Simulation summary

| crystal | symmetry | case | expt. | theory | remark | result |
|---|---|---|---|---|---|---|
| WReS4 | P-6m2 | - | - | PBE+D3(BJ) | - | volume 17.1 Å³/atom |
| ordered ZnS0.75Se0.25 | Pm | - | - | PBE0@PBE | - | computed smallest direct gap 3.848 eV |
| WS2 | P63/mmc | +1.2% axial strain in the [11-20] direction | unstrained WS2 (P63/mmc): band gap = 1.4 eV (indirect, bulk) | B3PW91 | - | computed band gap 1.85 eV |
| ordered Hf0.5Zr0.5Se1.5Te0.5 | P3m1 | - | - | r²SCAN+D3(BJ) | - | volume 26.6 Å³/atom |
| Co3VN | Pm-3m | - | - | DFT-PBE | - | density 7.612 g/cm³; mean distance to the nearest neighbour 2.030 Å; lattice constant a 3.750 Å; mean distance from the Co site to its 2 nearest neighbours 1.875 Å |
| BiZrBaNaO6 | P4/nmm | - | - | DFT-PBE | doubtful | mean electron mass 0.38 m_e |
| Nb2LaCsO7 | P4/mmm | -1% axial strain in the [100] direction | unstrained Nb2LaCsO7 (P4/mmm): volume = 15.49 Å³/atom (296 K, diffraction) | DFT-PBE | - | volume 16.0 Å³/atom |
| rock salt ScN | - | - | - | DFT-PBE | - | density of states within about 0.2 eV of the Fermi level 0.023 states/eV per atom |
| WMo2Si6 | C222 | -2.4% uniaxial strain along [001], other dimensions held | - | PBE0 | - | computed band gap 1.03 eV |
| NiAs-type TiAs | - | - | - | MACE-MPA-0 (machine-learned potential) | - | energy of formation -0.93 eV/atom |
| GeSi4C5 | I-4m2 | - | - | PBE0 | - | computed smallest direct gap 3.177 eV |
| ordered SrZr0.5Hf0.5S3 | P-3m1 | pressurized to 4.5 GPa | - | DFT-PBE | - | computed band gap 0.00 eV |
| ordered W0.5Mo0.5S2 | - | two-dimensional (2D) nanosheet, biaxially strained in plane by +0.75% | - | HSE06@PBE | - | computed band gap 2.15 eV |
| CuAsH4 | Cmmm | - | - | rev-vdW-DF2 | - | density of states at the Fermi level 0.171 states/eV per atom |
| ordered Ba0.5Sr0.5HfO3 | P4/mmm | - | - | HSE06@PBE | - | computed band gap 5.45 eV |
| As2ScB3N6 | P3m1 | - | - | GFN1-xTB (tight binding) | - | density of states within about 0.4 eV of the Fermi level 0.406 states/eV per atom |
| CuY2KS4 | Cmcm | - | a = 3.947, b = 13.345, c = 13.668 Å (153 K, X-ray diffraction, on the paper's own axes) | DFT-PBEsol | - | lattice constant a 3.900 Å; lattice constant b 13.32 Å; lattice constant c 13.52 Å; density 3.866 g/cm³; mean distance to the nearest neighbour 2.552 Å; shortest distance from K to its first shell of neighbours 3.061 Å |
| BiCuLi2 | Fm-3m | pressurized to 4 GPa | - | WC | - | computed band gap 0.00 eV |
| ZnPb2SeTe2 | P3m1 | - | - | optB88-vdW | - | hole mass (harmonic mean over directions) 0.553 m_e |
| ordered Sn0.125Si0.875C | R3m | - | - | PET-OMat-S+D3(BJ) (machine-learned potential) | without LO-TO splitting | top optical phonon 934 cm-1 |
| VP2 | C2/m | - | - | DFT-PBEsol | - | volume 13.3 Å³/atom |
| calcite-type FeBO3 | - | +1.6% [0001] uniaxial strain, lateral dimensions fixed | - | DFT-r2SCAN | not the ground state | net moment 1.00 μB/atom |
| ordered MoS0.5Se1.5 | Imm2 | - | - | rev-vdW-DF2 | - | mean electron mass 0.59 m_e |
| ordered Ge0.125Si0.875 | Pmm2 | pressurized to 3 GPa | - | HSE06@PBE | - | computed band gap 1.01 eV |
| Mn2Re2O7 | Fd-3m | - | - | DFT-PBEsol | - | density 7.832 g/cm³; mean distance to the nearest neighbour 2.003 Å; lattice constant a 10.03 Å; mean distance from the Mn site to its 2 nearest neighbours 2.171 Å |
| Ni7Co2Fe2Cu | P-4m2 | [110], [001] shear strain component = +3.38% | - | PW91 | - | density of states within about 0.4 eV of the Fermi level 0.965 states/eV per atom; spin polarisation near the Fermi level -54.99 %; largest spin moment on one atom 2.659 μB |
| ZrPdP2 | P4/nmm | - | - | DFT-PBEsol | - | density of states within about 0.2 eV of the Fermi level 0.510 states/eV per atom |
| Al4TaTi | Imma | under biaxial strain of +2.4% in the (100) plane | - | DFT-PBEsol | - | density of states within about 0.4 eV of the Fermi level 0.500 states/eV per atom; energy relative to the unstrained cell 12.68 meV/atom; mean in-plane stress, positive in tension 5.246 GPa |
| Ta2LuYO8 | P2 | - | - | DFT-PBEsol | doubtful: it includes the strain energy of another functional's geometry | energy of formation -3.37 eV/atom |
| ordered Mg0.5Zn0.5Cl2 | C2/m | (100) in-plane biaxial strain of +1.6%, no out-of-plane cell relaxation | - | PBE+D3(BJ) | - | computed smallest direct gap 4.346 eV |
| Ga2Fe15Gd2C3 | R-3m | - | - | PBE+U | - | volume 12.5 Å³/atom |
| Sn2Co3Se2 | R-3m | - | - | SevenNet-0 (machine-learned potential) | - | energy of formation -0.26 eV/atom |